Calculated properties

crystal, space group, case, functional, remark, top zone-centre optical mode [cm-1], measured
hexagonal ZnTe, P63mc, -, PBE+D3(BJ), without LO-TO splitting, 187, "ZnTe (zinc blende, F-43m): highest zone-centre phonon = 177 cm⁻¹ (single crystal, 300 K, off-resonance Raman)"
rock-salt ZrS, Fm-3m, -, MACE-MPA-0 (machine-learned potential), without LO-TO splitting, 227, -
SnGeSSe, R3m, -, r2SCAN meta-GGA, doubtful: it relaxed to a cell whose proportions differ from the given one's by over 8%; without LO-TO splitting, 234, -
In2SeS, P-6m2, -, PET-OMAD-S+D3(BJ) (machine-learned potential), without LO-TO splitting, 283, -
pyrochlore Lu2Hf2O7, Fd-3m, -, GGA-PBEsol, without LO-TO splitting, 795, -
YSc2N3, P-3m1, under uniaxial strain of +1.6% in the [1-100] direction, PET-OMAD-S+D3(BJ) (machine-learned potential), without LO-TO splitting, 642, -
GaSb, -, -, PBE+D3, without LO-TO splitting, 214, "highest zone-centre phonon = 226 cm⁻¹ (by Raman scattering, on a bulk sample)"
TaNi2, I4/mmm, -, GGA-PBE, without LO-TO splitting, 247, -